{"compound": "Ge2TeSe4S2", "space_group": "C2", "system": "-3% uniaxial strain along [010], other dimensions held", "method": "r2SCAN+rVV10", "remark": "without LO-TO splitting", "highest phonon wavenumber at q = 0 (without LO–TO splitting) [cm^-1]": 330}
{"compound": "Sr2AsI", "space_group": "R-3m, No. 166", "method": "r2SCAN", "atomic volume [Å3/atom]": 36}
{"compound": "Cu4Sn", "space_group": "I4/m", "system": "-0.8% biaxial strain in the (001) plane", "method": "optB88-vdW", "atomic volume [Å3/atom]": 14}
{"compound": "ZnTlAs3O6", "space_group": "R3, No. 146", "method": "HSE03", "bulk elastic modulus [GPa]": 19}
{"compound": "zirconium disulphide", "space_group": "C2/m, No. 12", "method": "r2SCAN", "remark": "without LO-TO splitting", "highest phonon wavenumber at q = 0 (without LO–TO splitting) [cm^-1]": 400, "lab value": "ZrS2 (1T trigonal (phase I), P-3m1): highest zone-centre phonon 332.7 cm⁻¹ (powder, Raman scattering)"}
{"compound": "KNaLi2Be4Sb2P2", "space_group": "Cm, No. 8", "method": "r2SCAN", "remark": "doubtful: the gap is so narrow that the bands may be inverted", "average electron effective mass [m0]": 0.50}
{"compound": "NbWMo2", "space_group": "P4/mmm, No. 123", "method": "PBEsol", "lowest ω_opt(Γ) (< 0 if imaginary) [cm^-1]": 150.5, "phonon-limited basal-plane resistivity at room temperature [μΩ·cm]": 3.945, "c-axis electron-phonon resistivity at room temperature [μΩ·cm]": 4.048, "e-ph coupling constant": 0.246, "electron MFP at room temperature [nm]": 20.01}
{"compound": "BSiGeP", "space_group": "Cc, No. 9", "method": "HSE12", "atomic volume [Å3/atom]": 16}
{"compound": "Zr2PdCu", "space_group": "P4/mmm, No. 123", "method": "PBEsol", "elastic modulus C13 [GPa]": 130.1, "elastic modulus C33 [GPa]": 152.4, "elastic modulus C44 [GPa]": 40.49, "polycrystalline Poisson's ratio ν (Hill average)": 0.411, "longitudinal wave speed c_L in a polycrystal [km/s]": 4.606, "transverse elastic wave velocity in the polycrystal [km/s]": 1.790}
{"compound": "CdO", "space_group": "P63/mmc", "method": "OFR2", "atomic volume [Å3/atom]": 15, "lab value": "CdO (Fm-3m): volume 12.94 Å³/atom (diffraction)"}
{"compound": "K2HfCl4Br2", "space_group": "I4/m, No. 87", "method": "r2SCAN", "ΔE_f [eV/atom]": -2.2}
{"compound": "MnPd5", "space_group": "P-62m, No. 189", "method": "HSE06", "remark": "not the ground state", "atomic volume [Å3/atom]": 15}
{"compound": "zinc monosulfide", "space_group": "P6_3mc, No. 186", "system": "+3% isotropic strain within the (0001) plane", "method": "Stillinger-Weber (force field)", "strain energy [meV per atom]": 10.61, "average of the two in-plane principal stresses (tension taken as positive) [GPa]": 3.071}
{"compound": "Zn4S2SeTe", "space_group": "Pm", "system": "+0.8% uniaxial strain along [100]", "method": "PBEsol", "remark": "doubtful", "low-frequency dielectric constant": 10}
{"compound": "Mg6SnS8", "space_group": "Fm-3m", "method": "r2SCAN", "atomic volume [Å3/atom]": 19}
{"compound": "PbCdSn2Se4", "space_group": "P2/m, No. 10", "method": "r2SCAN", "remark": "without LO-TO splitting", "highest phonon wavenumber at q = 0 (without LO–TO splitting) [cm^-1]": 154}
{"compound": "BeZnSe2", "space_group": "Pmc2_1, No. 26", "method": "PBEsol", "frequency of the highest optical mode at Γ in the computed cell [cm^-1]": 524.3}
{"compound": "AgAl7", "space_group": "P4/mmm, No. 123", "method": "EAM (force field)", "elastic modulus C44 [GPa]": 30.60, "polycrystalline Poisson's ratio ν (Hill average)": 0.362, "longitudinal wave speed c_L in a polycrystal [km/s]": 5.735, "transverse elastic wave velocity in the polycrystal [km/s]": 2.668, "Debye temperature derived from elastic moduli [K]": 350.3}
{"compound": "BeZnTe2", "space_group": "P3m1, No. 156", "method": "r2SCAN", "average electron effective mass [m0]": 0.36}
{"compound": "HfCo2Cu", "space_group": "P4/mmm, No. 123", "method": "optPBE-vdW", "atomic volume [Å3/atom]": 13}
{"compound": "Ba2ZrSnO6", "space_group": "Fm-3m, No. 225", "system": "P = 4.5 GPa", "method": "r2SCAN", "atomic volume [Å3/atom]": 14}
{"compound": "NbV3Au4Al4", "space_group": "C2/m", "method": "r2SCAN", "remark": "not the ground state", "average distance d_avg from Nb to the 14 nearest atoms [Å]": 2.929, "average distance d_avg from V to the 14 nearest atoms [Å]": 2.907}
{"compound": "K2NaLiSSe", "space_group": "Pmm2, No. 25", "system": "-1% isotropic strain within the (100) plane", "method": "PET-MAD-S 1.6+D3(BJ) (machine-learned potential)", "atomic volume [Å3/atom]": 24}
{"compound": "SrMn2P2", "space_group": "P-3m1", "method": "MS0", "maximum atom-resolved spin moment [μB]": 3.099}